{"compound": "barium zincate", "space_group": "Pnma", "system": "(100) surface plane, t_film = 6.0 Å", "method": "HSE06 hybrid DFT", "average nearest-neighbor distance [angstrom]": 2.039, "film thickness measured between the outermost atomic centers [angstrom]": 4.050, "min. internuclear distance [angstrom]": 1.832}
{"compound": "Cs2LiAgBr3Cl", "space_group": "P4mm", "method": "MACE-MPA-0 (machine-learned potential)", "C11 [GPa]": 17.50, "C12 [GPa]": 20.10, "C13 [GPa]": 7.90, "C33 [GPa]": 27.11, "C44 [GPa]": 4.24, "highest Γ-point phonon frequency of the simulation cell [cm-1]": 379.2}
{"compound": "Ga2NAs", "space_group": "R3m", "system": "neutral Ga vacancy (4-fold site), 28 atoms per supercell", "method": "r2SCAN meta-GGA", "largest displacement of a host atom [angstrom]": 0.452}
{"compound": "MnAl3", "space_group": "P42/mnm", "method": "r2SCAN+rVV10", "remark": "doubtful: it includes the strain energy of another functional's geometry", "ΔEf [eV atom⁻¹]": -0.1, "experiment": "MnAl3 (phase not stated): formation enthalpy -15.3 kcal/mol (298 K)"}
{"compound": "SrAg2SbAs", "space_group": "P4/nmm", "system": "(100) surface plane, t_film = 11.5 Å", "method": "r2SCAN+SOC", "remark": "doubtful: it includes the strain energy of another functional's geometry", "E_surf [J/m2]": 0.6}
{"compound": "YAgSeTe", "space_group": "Cmm2", "system": "neutral native Se interstitial, 32 atoms per supercell", "method": "r2SCAN0", "theoretical max. energy gap near EF [eV]": 2.294, "theoretical HOMO-LUMO energy gap ΔEHL [eV]": 2.294}
{"compound": "Hf2RuAl3", "space_group": "R-3m", "system": "neutral Al vacancy, 24 atoms per supercell", "method": "N12", "DOS within ~0.4 eV of EF [states/eV per atom]": 0.839}
{"compound": "LiNbO3-type lithium tantalate", "system": "vanadium-on-Ta substitution, sublattice concentration 1/14", "method": "revM11", "theoretical max. energy gap near EF [eV]": 10.24, "theoretical HOMO-LUMO energy gap ΔEHL [eV]": 10.24, "experiment": "undoped LiTaO3 (R3c): band gap 4.71 eV (UV absorption edge)"}
{"compound": "SrLa2SnO6", "space_group": "P21/c", "system": "(001) surface plane, t_film = 9.0 Å", "method": "r2SCAN+D3(BJ)", "ionization potential [eV]": 5.2}
{"compound": "CoPt2Cu", "space_group": "P4/mmm", "system": "(110) surface plane, t_film = 3.8 Å", "method": "PET-OMat-S (machine-learned potential)", "E_surf [J/m2]": 2.0}
{"compound": "Ta4CoSi", "space_group": "I422", "system": "(100) surface, 12.2 Å film", "method": "MACE-MPA-0 (machine-learned potential)", "E_surf [J/m2]": 2.8}
{"compound": "MgZn3O4", "space_group": "Cmcm", "system": "(110) surface, 11.0 Å film", "method": "DFT-LDA", "CBM depth below vacuum [eV]": 4.3}
{"compound": "MgAgBi", "space_group": "P4/nmm", "system": "(001) surface plane, t_film = 6.9 Å", "method": "DFT (PBEsol)", "E_surf [J/m2]": 0.4}
{"compound": "KLiAgVO4", "space_group": "I-4", "method": "PBEsol+U", "remark": "doubtful: it includes the strain energy of another functional's geometry", "alloy formation enthalpy from the I-42m parent compounds KAg2VO4 and KLi2VO4 [meV/atom]": -17.02}
{"compound": "hexagonal BaFeO3", "system": "Y-on-Ba substitution (site 2 of 2), sublattice concentration 1/6", "method": "vdW-DF-C09", "DOS within ~0.4 eV of EF [states/eV per atom]": 0.346, "electron spin polarization in an energy window around EF [%]": -62.59, "net spin magnetic moment per cell [μ_B]": 19.35, "largest single-site spin moment (m_max) [μ_B]": 3.522}
{"compound": "ordered K0.75Na0.25H", "space_group": "Pm-3m", "method": "DFT (PBEsol)", "calculated density [g/cm³]": 1.501, "average nearest-neighbor distance [angstrom]": 2.713, "length of lattice vector a [angstrom]": 5.425, "average distance from K to its 6 nearest neighbors [angstrom]": 2.713, "average distance from Na to its 6 nearest neighbors [angstrom]": 2.713}
{"compound": "Ba2LaRuO6", "space_group": "R-3", "system": "neutral Ba vacancy, 30-atom supercell, referenced to the pure elements", "method": "vdW-DF2", "remark": "not the ground state; doubtful: it includes the strain energy of another functional's geometry", "E_f [eV]": 6.9}
{"compound": "ZrCu3", "space_group": "P63/mmc", "method": "SevenNet-l3i5 (machine-learned potential)", "ΔEf [eV atom⁻¹]": -0.1}
{"compound": "Mg4SiGeO8", "space_group": "P3m1", "method": "rigid-ion Morse (force field)", "incompressibility [GPa]": 110}
{"compound": "ordered In0.4Al0.6P", "space_group": "I-4m2", "system": "neutral P vacancy (next to 2 Al and 2 In), 30-atom supercell, referenced to the pure elements", "method": "r2SCAN meta-GGA", "E_f [eV]": 3.7}
{"compound": "LaNb2Al4", "space_group": "I4/mmm", "system": "(100) surface plane, t_film = 14.0 Å", "method": "SG4", "E_vac − EF [eV]": 4.2}
{"compound": "YHBrI", "space_group": "P63mc", "system": "Se-on-Br substitution, sublattice concentration 1/8", "method": "SCAN+rVV10", "remark": "doubtful", "net spin magnetic moment per cell [μ_B]": 0.997, "largest single-site spin moment (m_max) [μ_B]": 0.337}
{"compound": "IrCoAl2", "space_group": "P4/mmm", "system": "(110) surface, 10.3 Å film", "method": "r2SCAN meta-GGA", "DOS within ~0.2 eV of EF [states/eV per atom]": 0.364, "electron spin polarization in an energy window around EF [%]": -26.13, "largest single-site spin moment (m_max) [μ_B]": 1.181}
{"compound": "Ti4Co", "space_group": "I4/m", "system": "(100) surface plane, t_film = 3.5 Å", "method": "r2SCAN meta-GGA", "average nearest-neighbor distance [angstrom]": 2.501, "film thickness measured between the outermost atomic centers [angstrom]": 2.082, "min. internuclear distance [angstrom]": 2.427}